Within MACE-MPA-0 (machine-learned potential), VRuPtAu (Pmmm) (-1.5% biaxial strain in the (100) plane) is found to have an average volume per atom of 15 Å3/atom.
Within PET-OMat-S (machine-learned potential), cubic Cu3AsS4 (P-43m) is found to have an average volume per atom of 19 Å3/atom. In the lab, Cu3AsS4 (Pmn21) shows a volume of 18.46 Å³/atom (diffraction).
Within PET-MAD-S 1.6 (machine-learned potential), monoclinic ordered Mg0.5Hg0.5S (Cm) is found to have an average volume per atom of 22 Å3/atom.
tetragonal MgAg2SiTe4 (I-42m) was studied in r²SCAN, where its average volume per atom equals 31 Å3/atom.
Within r2SCAN+D3(BJ)+SOC, orthorhombic SrBa2O3 (Cmcm) (at 4.5 gigapascals) is found to have an average volume per atom of 18 Å3/atom.
Within r²SCAN, tetragonal Ga2RbKTe4 (I422) is found to have an average volume per atom of 34 Å3/atom.
Within GGA-PBEsol, rhombohedral MgBaC2O6 (R-3) is found to have an average volume per atom of 12 Å3/atom. Experimentally, MgBaC2O6 (R32) has a volume of 12.21 Å³/atom (diffraction).
Within HSE, orthorhombic Zr2CaSO8 (Cmmm) is found to have an average volume per atom of 11 Å3/atom.
Within SevenNet-0 (machine-learned potential), monoclinic GaIn3As2NSb (Cm) is found to have an average volume per atom of 26 Å3/atom.
CrB-type NbB (Cmcm) was studied in PET-OMAD-S (machine-learned potential), where its average volume per atom equals 11 Å3/atom. Experiment gives NbB (Cmcm) a volume of 11.39 Å³/atom (diffraction).
cubic Ir2LaCa (Fm-3m) was studied in WC, where its average volume per atom equals 21 Å3/atom.
trigonal RuHfI6 (P-31m) was studied in PET-MAD-S 1.6+D3(BJ) (machine-learned potential), where its average volume per atom equals 35 Å3/atom.
orthorhombic Mn6Ta3ZrHf2 (Cmmm) was studied in PET-OMat-S (machine-learned potential), where its average volume per atom equals 15 Å3/atom.
Within PET-OMAD-S (machine-learned potential), cubic RuCrNb2 (Fm-3m) is found to have an average volume per atom of 15 Å3/atom.
Within EAM (force field), B19 AuTi is found to have an average volume per atom of 18 Å3/atom. As measured, AuTi (Pm-3m) has a volume of 17.23 Å³/atom (diffraction).
monoclinic Ga2Ge2O7 (C2/m) was studied in GGA-PBEsol, where its average volume per atom equals 11 Å3/atom.
Within GGA-PBEsol, chalcopyrite In0.5Ga0.5P is found to have an average volume per atom of 23 Å3/atom.
Within r2SCAN+rVV10, orthorhombic CuAuZr2 (Cmmm) is found to have an average volume per atom of 18 Å3/atom.
Within GGA-PBEsol, tetragonal Cu2LiPSe4 (I-42m) is found to have an average volume per atom of 21 Å3/atom.
Within GGA-PBEsol, tetragonal Co2VNbTi8 (I4/mmm) is found to have an average volume per atom of 15 Å3/atom.
trigonal Ru2HfSc2 (P-3m1) was studied in GGA-PBEsol, where its average volume per atom equals 19 Å3/atom.
Cs2AgAuTe2 (P-6m2) (-1% uniaxial strain along [0001]) was studied in GGA-PBEsol, where its average volume per atom equals 35 Å3/atom.
Within PET-OMat-S+D3(BJ) (machine-learned potential), rhombohedral Al2Ga2In3Sb7 (R3m) is found to have an average volume per atom of 32 Å3/atom.
Within vdW-DF-cx, rhombohedral Ga4CdP4Se (R3m) is found to have an average volume per atom of 22 Å3/atom.